Computed values

According to GW (G₀W₀@PBE), wurtzite aluminum monophosphide [No. 186] (at 4 gigapascals) has a calculated smallest direct gap of 3.446 eV. When AlP (zincblende, F-43m) at ambient pressure is measured, the smallest direct gap is 3.62 eV (300 K, excitonic gap, photoluminescence). According to MACE-MPA-0 (machine-learned potential), TiZrCu [I4mm] has a volume of 17.4 Å³/atom. According to PBE, Pb6SeS2Te3 [No. 157] (remark: doubtful) has a mean electron effective mass of 0.21 m_e. According to LDA, magnesium monoxide [No. 129] has a calculated band gap of 1.69 eV. As measured, MgO (rocksalt, Fm-3m) has a band gap of 7.5 eV (direct). At the HSE06@PBE level, GeSi2N4 [No. 6] (uniaxially strained by -3% along [001]) shows a calculated smallest direct gap of 5.231 eV. At the LDA level, η2-AlCu (+1.2% biaxial strain parallel to (001)) shows a density of states within about 0.2 eV of the Fermi level of 0.205 states/eV per atom, an energy relative to the unstrained cell of 3.221 meV/atom and a mean in-plane stress, positive in tension of 3.203 GPa. According to PBEsol, AgBiSeTe [R3m] (+1.2% biaxial strain in the (11-20) plane) has a lattice constant c of 19.27 Å, a density of 6.767 g/cm³, a mean distance to the nearest neighbour of 2.770 Å, a shortest distance from Te to its first shell of neighbours of 2.797 Å, a longest distance from Te to its first shell of neighbours of 2.841 Å and a strain normal to the (11-20) plane of -1.292 %. According to PBEsol, tricesium bismuthide [No. 225] has a calculated smallest direct gap of 0.820 eV. According to r2SCAN, lanthanum pyrosilicate [No. 11] ((001) biaxial strain, ε_∥ = +1.5%, ε_⊥ = 0) has a hole mass (harmonic mean over directions) of 2.086 m_e. At the WC level, Cu2O [Pn-3m] (+3% uniaxial strain along [111]) shows a calculated smallest direct gap of 0.519 eV. In the lab, unstrained Cu2O (cuprite, Pn-3m) shows a band gap of 2.17 eV (single crystal, 1.2 K, optical absorption). According to r2SCAN, TaMoCSi [No. 160] has a lattice constant a of 3.106 Å, a lattice constant c of 19.47 Å, a density of 9.707 g/cm³, a mean distance to the nearest neighbour of 2.275 Å, a shortest distance from Mo to its first shell of neighbours of 2.108 Å and a longest distance from Mo to its first shell of neighbours of 2.108 Å. At the PBE level, barium metatitanate [No. 38] (-2% biaxial strain parallel to (001)) shows a volume of 13.0 Å³/atom. When unstrained BaTiO3 (Amm2) is measured, the volume is 12.87 Å³/atom (diffraction). According to EAM (force field), CoPt2Ni [No. 8] has a volume of 12.7 Å³/atom. According to PET-OMAD-S+D3(BJ) (machine-learned potential), ordered In0.75Ga0.25Se [No. 156] has an elastic constant C44 of 8.86 GPa. According to PBEsol, TiW [No. 65] (under uniaxial strain of +3% in the [010] direction, other dimensions fixed) has a mean distance to the nearest neighbour of 2.713 Å, a shortest distance from Ti to its first shell of neighbours of 2.713 Å and a longest distance from Ti to its first shell of neighbours of 2.800 Å. According to PBEsol, NiCuAl [No. 216] has a formation energy of 0.05 eV/atom. At the PBE level, ordered Mg0.8Zn0.2S0.4Te0.6 [No. 8] (cell parameters taken from Cd4ZnS2Te3) shows a mean distance to the nearest neighbour of 2.641 Å and a mean distance from the Mg site to its 4 nearest neighbours of 2.713 Å. According to PBE, Ni2Ge [Pnma] (-0.75% biaxial strain in the (010) plane) has a longest distance from Ni to its first shell of neighbours of 2.785 Å and a strain normal to the (010) plane of 0.787 %. At the PBE+D3(BJ) level, PtNiO4 [C2/m] (-3% biaxial strain in the (100) plane) shows an energy relative to the unstrained cell of 25.36 meV/atom and a mean in-plane stress, positive in tension of -12.19 GPa. According to MACE-MPA-0 (machine-learned potential), bismuth iron oxide [No. 161] (+1% biaxial strain parallel to (0001)) (remark: not the ground state) has a volume of 13.3 Å³/atom. In the lab, unstrained BiFeO3 (R3c) shows a volume of 12.46 Å³/atom (298 K, diffraction). At the LDA level, HfTa2C3 [Immm] (-1% biaxial strain in the (001) plane) shows a volume of 10.9 Å³/atom. At the r²SCAN+D3(BJ) level, ordered Ge0.5Si0.5O2 [No. 186] (at 5 gigapascals) shows a calculated band gap of 5.15 eV. At the r²SCAN+D3(BJ) level, Ag2ZnSiH8 [P3m1] shows a density of states within about 0.4 eV of the Fermi level of 0.130 states/eV per atom. According to LAK, Mg3Ag2Se4 [No. 215] has a lowest optical phonon at the zone centre (negative if imaginary) of -48.53 cm⁻¹.